- AgRuTi<sub>4</sub> (P4/mmm), (110) slab, 4.2 Å thick layer: r²SCAN+D3(BJ)-ATM N(E) within ~0.2 eV of E<sub>F</sub> 1.342 states/eV per atom
- NiMn<sub>3</sub> (P6<sub>3</sub>/mmc), (0001) slab, 5.9 Å thick layer: DFT-PBEsol (remark: doubtful) N(E) within ~0.2 eV of E<sub>F</sub> 1.145 states/eV per atom, spin polarization around the Fermi energy -26.45 %, maximum spin magnetic moment on a single atom 0.895 μ_B
- Zr2AlC (R-3m), (11-20) surface, 4.9 Å film: DFT-r2SCAN N(E) within ~0.2 eV of E<sub>F</sub> 0.718 states/eV per atom
- ZnTi<sub>3</sub>N (P6<sub>3</sub>/mmc): DFT-HSE06 N(E) within ~0.2 eV of E<sub>F</sub> 0.263 states/eV per atom
- Sc<sub>5</sub>SeS<sub>5</sub> (C2/m), (100) slab, 10.9 Å thick layer: DFT (LDA) N(E) within ~0.2 eV of E<sub>F</sub> 0.515 states/eV per atom
- TiSc<sub>4</sub>N<sub>5</sub> (I4/mmm), (110) slab, 4.4 Å thick layer: DFT-HSE06 N(E) within ~0.2 eV of E<sub>F</sub> 0.162 states/eV per atom
- ScFeSi (I4/mmm), (100) surface, 7.7 Å film: DFT-PBEsol N(E) within ~0.2 eV of E<sub>F</sub> 0.844 states/eV per atom, spin polarization around the Fermi energy -36.82 %, maximum spin magnetic moment on a single atom 1.324 μ_B
- GaNb (I4<sub>1</sub>/amd), (001) slab, 19.7 Å thick layer: DFT (LDA) N(E) within ~0.2 eV of E<sub>F</sub> 0.562 states/eV per atom
- BaNiGa2 (R-3m), (10-10) surface, 7.2 Å film: DFT-PBEsol N(E) within ~0.2 eV of E<sub>F</sub> 0.866 states/eV per atom
- Fe3AlGe, (10-11) film, about 8 Å thick (on the ordered crystal's own axes), with Ga for the outermost Al: DFT-PBEsol N(E) within ~0.2 eV of E<sub>F</sub> 0.773 states/eV per atom, spin polarization around the Fermi energy -25.49 %, maximum spin magnetic moment on a single atom 2.135 μ_B
- TaB<sub>2</sub> (I4<sub>1</sub>/amd): DFT-PBEsol N(E) within ~0.2 eV of E<sub>F</sub> 0.298 states/eV per atom, isotropic shear modulus μ (Hill approximation) 217.4 GPa, Hill-averaged Young's modulus 532.2 GPa, elastic stiffness c11 555.7 GPa, elastic stiffness c12 206.7 GPa, elastic stiffness c13 179.3 GPa [expt.: TaB2 (P6/mmm): shear modulus 228 GPa (powder), Young's modulus 550 GPa]
- AlNbHf<sub>2</sub> (Cmcm), (010) slab, 14.8 Å thick layer: r²SCAN+SOC N(E) within ~0.2 eV of E<sub>F</sub> 1.049 states/eV per atom